MgCl2·12H2O (P21/c): theory against experiment

### Volume
| source | value | notes |
|---|---|---|
| experiment | 10.68 Å³/atom | 150 K, diffraction |
| r²SCAN+rVV10 | 10.21 Å³/atom | calculated |

### Density
| source | value | notes |
|---|---|---|
| experiment | 1240 kg/m³, or 1.24 g/cm³ | monoclinic |
| r²SCAN+rVV10 | 1.3 g/cm³ | calculated |